First-principles data

1. RuNiGeSi [P21/m]: DFT (PBE) E_form -0.40 eV/atom
2. Al2GaB3N3P3 [P31m], (10-10) surface, 9.6 Å slab: PW91 conduction band minimum below the vacuum level 3.56 eV
3. In2TeSe [R3m]: PET-OMat-S+D3(BJ) (machine-learned potential) Hill-averaged shear modulus G_H 12.84 GPa, VRH Young's modulus 33.15 GPa, stiffness matrix element C11 55.46 GPa, stiffness matrix element C12 19.85 GPa, stiffness matrix element C13 14.37 GPa, stiffness matrix element C33 36.19 GPa
4. Ag2CuSn [P21/m], (010) surface, 4.6 Å slab: DFT (PBEsol) work function φ 4.50 eV
5. CoFe [Cmmm], (100) surface, 9.7 Å slab: DFT (PBE) density of states within about 0.2 eV of the Fermi energy 1.108 states/eV per atom, degree of spin polarisation around E_F -54.78 %, largest atomic spin magnetic moment 2.853 μ_B
6. Ti2O (dititanium monoxide), slab cut parallel to the (10-10) plane, around 10 angstroms thick, outermost titanium swapped out for silver: PW91 work function φ 3.67 eV
7. O3-NaRhO2 [R-3m], neutral Rh-on-Na antisite defect, referenced to the elemental phases, 28 atoms per supercell, biaxial ε_∥ = -3% in (0001): SevenNet-l3i5 (machine-learned potential) ΔE_f 4.37 eV
8. NiAl2 [Immm], (001) surface, 12.0 Å slab: MACE-MPA-0 (machine-learned potential) surface formation energy 1.27 J m-2
9. Sc2Ni2Sn [P4/mbm], (100) surface, 10.7 Å slab: PET-OMat-S (machine-learned potential) surface formation energy 1.32 J m-2
10. zinc-blende SnGe: DFT (r2SCAN) unit-cell parameter a 6.127 Å
11. InAl4Sb5 [Imm2], (100) surface, 6.7 Å slab: vdW-DF-cx E_vac − E_VBM 4.81 eV
12. Co3Ni2 [C2/m], (001) surface, 7.7 Å film: DFT (r2SCAN) magnetic moment 1.42 μ_B/atom
13. Sc4InN5 [I4/mmm], (110) surface, 9.0 Å slab: WC E_vac − E_VBM 3.64 eV
14. CoB4 [Pnnm]: SevenNet-0 (machine-learned potential) (remark: without LO-TO splitting) highest optical phonon frequency at Γ 916 cm-1
15. ZnCl2 [R-3m], sheet, 4 layers: RPBE+D3+U E_vac − E_VBM 7.89 eV
16. WMo3Se4Te4 [P-6m2], Bi on the Se site (site 2 of 2), dopant: Bi, 25%: rev-vdW-DF2 unit-cell parameter a 3.433 Å, cell length c 27.58 Å, average bond length at the dopant site (3 nearest neighbors) 2.957 Å, relative change in volume per atom 2.714 %
17. dhcp palladium, (0001) surface, 6.8 Å slab: optB88-vdW surface formation energy 1.59 J m-2; vs measured: Pd (fcc, Fm-3m): mean surface energy = 2.1 J/m²
18. RuNiAl2 [P4/mmm], (110) surface, 6.3 Å slab: DFT (r2SCAN) work function φ 4.83 eV
19. TiWTaC3 [P3m1], (11-20) surface, 6.2 Å slab: DFT (PBEsol) nearest-neighbor distance averaged over all atoms 2.066 Å, film thickness measured between the outermost atomic centers 4.745 Å, shortest interatomic distance 2.010 Å
20. Cu2O [Pn-3m], (111) surface, 9.8 Å film: DFT (PBE) (remark: doubtful: it includes the strain energy of another functional's geometry) surface formation energy 0.70 J m-2
21. 3C-carborundum [F-43m]: PW91 theoretical electronic band gap 1.42 eV; vs measured: band gap = 2.39 eV (cubic, 300 K)
22. YAu4Ag [F-43m], neutral Y-on-Au antisite, 24-atom cell: DFT (PBEsol) density of states within about 0.4 eV of the Fermi energy 0.420 states/eV per atom
23. ScGa [Pm-3m], (110) surface, 9.5 Å film: DFT (r2SCAN) density of states within about 0.2 eV of the Fermi energy 0.718 states/eV per atom
24. Ga2SeS [Cm]: PBE+D3(BJ) average spacing between neighboring layers 7.827 Å
25. Al2PAs [R3m], (11-20) surface, 5.9 Å slab: hybrid DFT (HSE06) theoretical electronic band gap 0.94 eV
26. V4Sn3GeH4 [P-6m2]: DFT (PBEsol) density 7.440 g/cm3, nearest-neighbor distance averaged over all atoms 2.131 Å, unit-cell parameter a 6.473 Å, cell length c 3.915 Å, mean interatomic distance between tin and its 12 nearest neighbouring atoms 2.715 Å, mean interatomic distance between germanium and its 12 nearest neighbouring atoms 2.681 Å
27. BaCu2Se2 [I4/mmm]: DFT (PBE) unit-cell parameter a 4.085 Å, cell length c 13.22 Å; vs measured: a = 4.04 Å
28. RuNi [R-3m], (10-10) surface, 4.5 Å slab: DFT (PBEsol) surface formation energy 2.92 J m-2
29. HfWC [P3m1], neutral C vacancy, 27-atom cell, from the pure elements: DFT (PBEsol) ΔE_f 2.70 eV
30. β-bismuth(I) iodide [C2/m], Te on the I site (site 2 of 2), 1 in every 12 substituted: DFT-LDA (remark: doubtful: it includes the strain energy of another functional's geometry) substitution energy 1.21 eV
31. AlB3P4 [P-43m]: WC (remark: doubtful: it includes the strain energy of another functional's geometry) ΔH_mix relative to BP (F-43m) and AlP (F-43m) 258.0 meV atom⁻¹
32. MoReS2Te2 [Imm2], (110) surface, 15.1 Å slab: DFT (PBEsol) work function φ 4.74 eV